Computed values

HSE06 predicts that NiF3 in P312 has a calculated direct band gap of 2.88 eV and a crystal density of 4.53 g cm⁻³.
r2SCAN+DMFT on the frontier bands at 600 K, paramagnetic gives α-O4Sr2V (bands: r2scan, kelvin: 600) a calculated electronic gap of the paramagnetic phase from dynamical mean-field theory applied to the frontier bands of 1.5 eV, a long-lived local moment along one axis from paramagnetic DMFT on the frontier bands of 1 μB and a single-axis instantaneous local moment (frontier-band DMFT) of 0.99 μB. Measurements on O4Sr2V (I4/mmm) find a band gap of 0.2 eV (film, optical conductivity).
r²SCAN predicts that V4BeGeC2 in P-6m2 has a crystal density of 5.75 g cm⁻³, a ΔE vs. competing phases of 111 meV atom⁻¹, an atomization energy per atom of 5.60 eV/atom and a DOS(EF) of 0.72 per eV per atom.
r2SCAN+D4 predicts that FSSb in P2_1 has a formation energy from the elements of -1.23 eV/atom.
r2SCAN+U gives Na2MnTcO4 in P2/m a formation energy from the elements of -1.90 eV/atom.
DFT (HSE06) gives CrNbO4 in Cmmm (start: HSE06) an energy gap Eg of the HSE06 starting point for one-shot GW of 2.18 eV.
r2SCAN+D4 predicts that PtS2 in P2_1/c has a net spin moment of 0.00 Bohr magnetons per atom.
r2SCAN+rVV10 predicts that ClLi2O3V in P2_1/m has a G of 21 GPa and a Young's modulus of 53 GPa.